We ran r2SCAN on the (001) surface of Sc2GeTe4 in C2/m and found that its surface energy γ is 0.25 J m⁻². We ran r2SCAN on Hf5ZrN6 in #164 and found that its total magnetic moment per atom is 0.00 μ_B/atom. When CaTm2Ge4O12 in #67 is calculated with HSE06 (remark: 4f levels left out), the calculated lowest direct bandgap is 5.20 eV and the calculated band-gap energy (incl. SOC) is 5.20 eV. When FeSi in Pm-3m is calculated with PBEsol, the shear modulus G is 126 GPa and the Young's modulus is 326 GPa. Measurements on FeSi (P213) find a shear modulus of 116.5 GPa (ultrasonic interferometry with synchrotron X-rays) and a Young's modulus of 312 GPa (polycrystal, 273 K, flexural resonance).